Simulation summary

SbGaS₃ (#161), pressurized to 0.5 GPa / HSE06@PBE / theoretical smallest direct gap: 1.293 eV
Li₄Mg₂SiGeO₈ (#6) / MACE-MPA-0 (machine-learned potential) / shear modulus (Hill average): 46.43 GPa / Young's modulus (Hill average): 118.0 GPa
MgAg₅P (#123) / LAK / volume: 19.6 Å³ per atom
α-tungsten diphosphide / LDA / volume: 14.3 Å³ per atom [measured: volume 14.60 Å³/atom (diffraction)]